Calculated properties

Calculations on AuCu3-type Sn₃Y (space group Pm-3m) with DFT-PBEsol yield a D_calc of 7.374 g/cc, an avg. NN distance rNN of 3.284 angstrom, a unit-cell parameter a of 4.645 angstrom and an average of the 12 shortest interatomic distances from the Sn site of 3.284 angstrom. Experiment gives it a = 4.667 Å (experimental value quoted from Kawashima et al.).
Calculations on N₃TiZr₂ (space group I4/mmm) with DFT-PBEsol yield a D_calc of 6.798 g/cc, an avg. NN distance rNN of 2.171 angstrom, a unit-cell parameter a of 3.156 angstrom, a unit-cell parameter c of 13.35 angstrom and an average of the 6 shortest interatomic distances from the Ti site of 2.215 angstrom.
Calculations on Ge₂O (space group P-3m1) with DFT-PBEsol yield a D_calc of 6.338 g/cc, an avg. NN distance rNN of 2.290 angstrom, a unit-cell parameter a of 2.906 angstrom, a unit-cell parameter c of 5.778 angstrom and an average of the 3 shortest interatomic distances from the Ge site of 2.290 angstrom.
Calculations on TaReMoP3 (space group P-6) with DFT-PBEsol yield a D_calc of 10.68 g/cc, an avg. NN distance rNN of 2.444 angstrom, a unit-cell parameter a of 5.607 angstrom, a unit-cell parameter c of 3.177 angstrom and an average of the 6 shortest interatomic distances from the Re site of 2.434 angstrom.
With DFT-PBEsol, we obtain for ordered Cd₀.₅Hg₀.₅S (space group R3m) a D_calc of 6.228 g/cc, an avg. NN distance rNN of 2.533 angstrom, a unit-cell parameter a of 4.147 angstrom, a unit-cell parameter c of 20.25 angstrom and an average of the 4 shortest interatomic distances from the Hg site of 2.545 angstrom.
With DFT-PBEsol, we obtain for fcc Au a D_calc of 19.26 g/cc, an avg. NN distance rNN of 2.885 angstrom, a unit-cell parameter a of 4.080 angstrom and an average of the 12 shortest interatomic distances from the Au site of 2.885 angstrom. In experiments on it, the density is 19.3 g/cm³ (native gold) and a = 4.07 Å (face-centered cubic, 293 K, printed as angstrom, possibly old kX scale).
With DFT-PBEsol, we obtain for KO₂Y (space group R-3m) a D_calc of 4.219 g/cc, an avg. NN distance rNN of 2.411 angstrom, a unit-cell parameter a of 3.437 angstrom, a unit-cell parameter c of 18.46 angstrom and an average of the 3 shortest interatomic distances from the O site of 2.292 angstrom. When it is measured, a = 3.47, c = 18.6 Å (α-NaFeO2 type).
With DFT-PBEsol, we obtain for NbCoCuAl (space group P4mm) a D_calc of 7.729 g/cc, an avg. NN distance rNN of 2.499 angstrom, a unit-cell parameter a of 2.797 angstrom, a unit-cell parameter c of 6.658 angstrom and an average of the 13 shortest interatomic distances from the Nb site of 2.767 angstrom.
Calculations on ordered Na₀.₂₅Li₀.₇₅Cl (space group Pm-3m) with DFT-PBEsol yield a D_calc of 2.151 g/cc, an avg. NN distance rNN of 2.616 angstrom, a unit-cell parameter a of 5.233 angstrom, an average bond length from Li to its 6 closest atoms of 2.616 angstrom and an average bond length from Na to its 6 closest atoms of 2.616 angstrom.
With DFT-PBEsol, we obtain for Al3GaN4 (space group P-4m2) a D_calc of 4.010 g/cc, an avg. NN distance rNN of 1.901 angstrom, a unit-cell parameter a of 3.120 angstrom, a unit-cell parameter c of 8.795 angstrom and an average of the 4 shortest interatomic distances from the Al site of 1.897 angstrom.
With DFT-PBEsol, we obtain for chalcopyrite As₂GeMg a D_calc of 4.155 g/cc, an avg. NN distance rNN of 2.483 angstrom, a unit-cell parameter a of 5.973 angstrom, a unit-cell parameter c of 11.06 angstrom and an average of the 4 shortest interatomic distances from the As site of 2.527 angstrom.
With DFT-PBEsol, we obtain for D022 Al₃Ti (space group I4/mmm) a D_calc of 3.435 g/cc, an avg. NN distance rNN of 2.698 angstrom, a unit-cell parameter a of 3.816 angstrom, a unit-cell parameter c of 8.551 angstrom and an average of the 12 shortest interatomic distances from the Ti site of 2.810 angstrom. In the lab, it shows a density of 3.36 g/cm³ and a = 3.849 Å (tetragonal).
With DFT-PBEsol, we obtain for B3AlP4 (space group P3m1) a D_calc of 2.833 g/cc, an avg. NN distance rNN of 2.013 angstrom, a unit-cell parameter a of 3.304 angstrom, a unit-cell parameter c of 11.36 angstrom and an average of the 4 shortest interatomic distances from the B site of 2.002 angstrom.
With DFT (r2SCAN), we obtain for Pb₃Sr (space group Pm-3m) a D_calc of 9.350 g/cc, an avg. NN distance rNN of 3.545 angstrom, an average bond length from Sr to its 12 closest atoms of 3.545 angstrom and an average bond length from Pb to its 12 closest atoms of 3.545 angstrom.
With DFT (r2SCAN), we obtain for YPtP (space group F-43m) a D_calc of 8.446 g/cc, an avg. NN distance rNN of 2.719 angstrom, a unit-cell parameter a of 6.280 angstrom and an average of the 4 shortest interatomic distances from the P site of 2.719 angstrom.
With DFT-PBEsol, we obtain for N₃Ta₂W (space group P-62m) a D_calc of 14.71 g/cc, an avg. NN distance rNN of 2.047 angstrom, a unit-cell parameter a of 5.153 angstrom, a unit-cell parameter c of 2.886 angstrom and an average of the 3 shortest interatomic distances from the W site of 1.994 angstrom.
Calculations on BaV2H2 (space group P-3m1) with DFT-PBEsol yield a D_calc of 5.110 g/cc, a unit-cell parameter a of 4.022 angstrom and a unit-cell parameter c of 5.595 angstrom.
Calculations on NaPZn (space group P4/nmm) with DFT-PBEsol yield a D_calc of 3.605 g/cc, an avg. NN distance rNN of 2.637 angstrom, a unit-cell parameter a of 4.005 angstrom, a unit-cell parameter c of 6.853 angstrom and an average of the 4 shortest interatomic distances from the P site of 2.474 angstrom. Experimentally, it has a = 4.066 Å.
With DFT (r2SCAN), we obtain for O₄PbSi (space group I4₁md) a D_calc of 7.586 g/cc, an avg. NN distance rNN of 1.813 angstrom, a unit-cell parameter a of 6.561 angstrom, a unit-cell parameter c of 6.087 angstrom, an average bond length from Pb to its 6 closest atoms of 2.130 angstrom and an average bond length from Si to its 6 closest atoms of 1.860 angstrom.
Calculations on rock-salt PbTe (+1.5% biaxial strain in the (001) plane) with DFT-PBEsol yield a D_calc of 8.081 g/cc, an avg. NN distance rNN of 3.218 angstrom, a shortest center-to-vertex distance in the Te coordination polyhedron of 3.218 angstrom, a distance from tellurium to the furthest atom in its first coordination sphere of 3.270 angstrom and a strain along the (001) plane normal of -0.096 %. In experiments on unstrained PbTe (Fm-3m), the density is 8.16 g/cm³ (300 K).
Calculations on 3R-CuO₂Sc with DFT-PBEsol yield a D_calc of 4.657 g/cc, an avg. NN distance rNN of 1.888 angstrom, a unit-cell parameter a of 3.199 angstrom, a unit-cell parameter c of 16.96 angstrom and an average of the 6 shortest interatomic distances from the Sc site of 2.106 angstrom. In the lab, it shows a = 3.216, c = 17.089 Å (3-layer polytype, diffraction).
Calculations on B1 SSc with DFT-PBEsol yield a D_calc of 3.753 g/cc, an avg. NN distance rNN of 2.573 angstrom, a unit-cell parameter a of 5.147 angstrom and an average of the 6 shortest interatomic distances from the Sc site of 2.573 angstrom. Experiment gives it a density of 3.66 g/cm³ (NaCl type, 298 K) and a = 5.19 Å (NaCl type, 298 K).
Calculations on fluorite-type SrCl2 (space group Fm-3m) with DFT-PBEsol yield a D_calc of 3.196 g/cc, an avg. NN distance rNN of 2.991 angstrom, a unit-cell parameter a of 6.907 angstrom and an average of the 8 shortest interatomic distances from the Sr site of 2.991 angstrom. As measured, it has a density of 3.05 g/cm³ (given as specific gravity) and a = 6.98 Å (C1 (fluorite or antifluorite type)).
With DFT-PBEsol, we obtain for Li (space group Fm-3m) a D_calc of 0.569 g/cc, an avg. NN distance rNN of 3.059 angstrom, a unit-cell parameter a of 4.327 angstrom and an average of the 12 shortest interatomic distances from the Li site of 3.059 angstrom. When Li (Fm-3m) is measured, the density is 0.5445 g/cm³ (ccp, 78 K) and a = 4.404 Å (fcc).